Comparing methods with experiment: volume

C4H10Cl2S2Zn (P21/c): lab: 12.70 Å³/atom (170 K, diffraction) | calculated: r2SCAN+rVV10 12.06 Å³/atom
C23H25NO4 (P-1): lab: 9.66 Å³/atom (173 K, diffraction) | calculated: HSE06+D3 9.327 Å³/atom; r2SCAN+D3(BJ) 9.239 Å³/atom; PET-MAD-S 1.6+D3(BJ) (machine-learned potential) 9.318 Å³/atom
β-TaON (P21/c): lab: 10.66 Å³/atom (diffraction); 10.76 Å³/atom (diffraction) | calculated: HSE06 10.6 Å³/atom; LDA 10.43 Å³/atom; r²SCAN 10.67 Å³/atom; r2SCANh 10.6 Å³/atom; PBE 10.87 Å³/atom; MACE-MPA-0 (machine-learned potential) 10.87 Å³/atom; PBEsol 10.57 Å³/atom; AM05 10.58 Å³/atom
RbLiCrO4 (P63): lab: 16.92 Å³/atom (diffraction); 16.89 Å³/atom (diffraction) | calculated: PET-OMat-S (machine-learned potential) 17.24 Å³/atom; r2SCAN+rVV10 15.96 Å³/atom; PBE 17.29 Å³/atom; r²SCAN 16.36 Å³/atom; B1WC 16.25 Å³/atom; PBEsol 16.29 Å³/atom; TPSS 17.1 Å³/atom; HSE06 16.72 Å³/atom